Simulation summary

ferroelectric NaNO<sub>2</sub> by MACE-MPA-0+D3(BJ) (machine-learned potential) => volume 13 Å³/atom; vs expt.: volume = 13.00 Å³/atom (30 K, diffraction)
monoclinic Hg1 Li1 O1 [C2/c, #15], at p = 2.5 GPa by optB88-vdW => volume 14 Å³/atom
hexagonal Ag1 Ga1 S2 [P-6m2, #187] by PBE+D3(BJ) => volume 23 Å³/atom; vs expt.: Ag1 Ga1 S2 (I-42d): volume = 21.15 Å³/atom (diffraction)
orthorhombic ordered Ga<sub>0.8</sub>Al<sub>0.2</sub>As<sub>0.8</sub>Sb<sub>0.2</sub> [Imm2, #44], -2.4% uniaxial deformation along [001] by DFT-PBEsol => volume 24 Å³/atom
trigonal C1 N1 Ti2 [P-3m1, #164] by DFT-r2SCAN => volume 10 Å³/atom
rhombohedral Si2 Ta1 Zr1 [R-3m, #166], biaxially strained by -1% in the (0001) plane by MACE-MPA-0 (machine-learned potential) => volume 18 Å³/atom
RuCoPtNi [Pmmm] by WC => volume 12 Å³/atom
rhombohedral ordered In<sub>0.5</sub>Al<sub>0.5</sub>BN<sub>2</sub> [R3m, #160] by PET-OMAD-S (machine-learned potential) => volume 9 Å³/atom
monoclinic Ag1 Al3 Co2 [Cm, #8], at p = 1.5 GPa by DFT-PBE => volume 13 Å³/atom
tetragonal Se3 Te1 [P4/mmm, #123], -0.8% uniaxial deformation along [001] by DFT (LDA) => volume 23 Å³/atom
C14 ZrMn<sub>2</sub> [P6<sub>3</sub>/mmc, #194] by RPBE (remark: doubtful) => volume 15 Å³/atom
fluorite TiO2 [Fm-3m] by DFT (LDA) => volume 9 Å³/atom; vs expt.: TiO2 (P42/mnm): volume = 10.38 Å³/atom (diffraction)
chalcopyrite CuInSe<sub>2</sub> by DFT-r2SCAN => volume 25 Å³/atom; vs expt.: volume = 24.26 Å³/atom (diffraction)
orthorhombic Hf2 K1 O6 Sc1 [Amm2, #38] by SevenNet-0 (machine-learned potential) => volume 14 Å³/atom
hcp Ru [P6<sub>3</sub>/mmc, #194] by r2SCAN+D3(BJ) => volume 13 Å³/atom; vs expt.: volume = 13.57 Å³/atom (diffraction)
spinel CuFeCr<sub>4</sub>S<sub>8</sub> by MACE-MPA-0 (machine-learned potential) (remark: not the ground state) => volume 17 Å³/atom; vs expt.: volume = 17.36 Å³/atom (diffraction)